Computed values

In the lab, SrTiO3 (Pm-3m) shows a volume of 11.85 Å³/atom (diffraction). cubic STO was studied in r²SCAN, where its average volume per atom equals 12.0 Å³ per atom.

In the lab, AlAs (F-43m) shows a volume of 22.67 Å³/atom (diffraction). Within r²SCAN, SC16 aluminum arsenide is found to have an average volume per atom of 21.2 Å³ per atom.

Sr<sub>2</sub>ZrTiO<sub>6</sub> (#38) was studied in GGA-PBE, where its average volume per atom equals 13.7 Å³ per atom.

InAl<sub>2</sub> (#139) (pressurized to 4 GPa) was studied in DFT-LDA, where its average volume per atom equals 17.8 Å³ per atom.

TaNbN2 (P3m1) (-2% uniaxial strain along [11-20]) was studied in rSCAN, where its average volume per atom equals 10.5 Å³ per atom.

Within GGA-PBEsol, HfWO<sub>5</sub> (#31) (-1% (010) biaxial strain) is found to have an average volume per atom of 13.9 Å³ per atom.

CSi3 (R3m) was studied in PET-MAD-S 1.6 (machine-learned potential), where its average volume per atom equals 14.6 Å³ per atom.

Within PET-OMat-S (machine-learned potential), Ba<sub>3</sub>ZrTi<sub>2</sub>O<sub>9</sub> (#35) (pressurized to 7.5 GPa) is found to have an average volume per atom of 13.3 Å³ per atom.

Al<sub>4</sub>AsPO<sub>3</sub> (#187) was studied in GGA-PBE, where its average volume per atom equals 14.6 Å³ per atom.

Experiment gives Ti (P63/mmc) a volume of 17.66 Å³/atom (diffraction). Within EAM (force field), fcc titanium is found to have an average volume per atom of 17.9 Å³ per atom.

InGaP<sub>2</sub> (#160) (-1% (0001) biaxial strain) was studied in CHGNet 0.3.0+D3(BJ) (machine-learned potential), where its average volume per atom equals 22.3 Å³ per atom.

Within r²SCAN, Li<sub>2</sub>InGaO<sub>4</sub> (#12) is found to have an average volume per atom of 9.9 Å³ per atom.